WMo2S5Te (Cm) was studied in r2SCAN+D3(BJ), where its cell volume per atom equals 19.4 Å³ per atom.
Within HSE06 hybrid DFT, K2Li2TiSe4 (C2/m) (remark: without LO-TO splitting) is found to have a highest phonon wavenumber at q = 0 (without LO–TO splitting) of 443 cm^-1.
ordered Cs0.5Rb0.5SrP (P4mm) was studied in DFT (PBEsol), where its cell volume per atom equals 36.8 Å³ per atom.
Within HSE06 hybrid DFT, Sc2RhNi (P4/mmm) is found to have an elastic modulus C13 of 101.7 GPa, an elastic modulus C33 of 176.8 GPa, an elastic modulus C44 of 55.46 GPa, an isotropic Poisson ratio (VRH) of 0.320, a vL (polycrystal) of 5.579 km/s and a transverse wave speed cT in a polycrystalline solid of 2.868 km/s.
Within PBEsol+SOC, RbCoSe2 (I-4m2) is found to have a D(E) averaged from about 0.2 eV below to about 0.2 eV above EF of 0.911 states/eV per atom.
Within PET-OMAD-S (machine-learned potential), BaCu2Se2 (I4/mmm) is found to have a cell volume per atom of 20.7 Å³ per atom. When it is measured, the volume is 21.52 Å³/atom (diffraction).
SnHgS2 (P3m1) ([11-20] axis strained uniaxially by +1%) was studied in r2SCAN meta-GGA (remark: doubtful: it relaxed to a cell whose proportions differ from the given one's by over 8%; without LO-TO splitting), where its highest phonon wavenumber at q = 0 (without LO–TO splitting) equals 347 cm^-1.
epsilon-Fe (+2.25% shear, axes [0001] and [1-100]) was studied in HSE06 hybrid DFT, where its lowest optical phonon frequency at Γ (imaginary shown as negative) equals 252.7 cm^-1.
Within PET-OMAD-S+D3(BJ) (machine-learned potential), ordered Ga0.8Al0.2As0.6Sb0.4 (R3m) (+2.4% equibiaxial strain in (10-10), other strain components zero) (remark: without LO-TO splitting) is found to have a highest phonon wavenumber at q = 0 (without LO–TO splitting) of 346 cm^-1.
Within rVV10, Y3ScS6 (Cm) is found to have a cell volume per atom of 24.6 Å³ per atom.
Within r2SCAN+SOC, Mn2AsPSe8 (P-1) (remark: doubtful: it includes the strain energy of another functional's geometry) is found to have an energy of mixing ΔE_mix (reference states: MnAsSe4 and MnPSe4, both in space group C2/m) of 1.327 meV/atom.
Within PET-OMat-S (machine-learned potential), TaW3Mo4 (Pmmm) (remark: without LO-TO splitting) is found to have a highest phonon wavenumber at q = 0 (without LO–TO splitting) of 256 cm^-1.
LaCoNiP2 (I-4m2) was studied in PET-OMat-S (machine-learned potential), where its lowest optical phonon frequency at Γ (imaginary shown as negative) equals 111.1 cm^-1.
SrMg2S3 (P-3m1) (lattice fixed to that of CaMg2S3) was studied in DFT (PBEsol), where its computed bandgap equals 2.17 eV.
Within r2SCANh, RbSr3ZnPAs2 (Pmm2) is found to have a computed minimum direct band gap of 0.176 eV.
Within SCAN+rVV10, VMn2Al (Fm-3m) (remark: doubtful) is found to have a heat of formation of -0.40 eV/atom.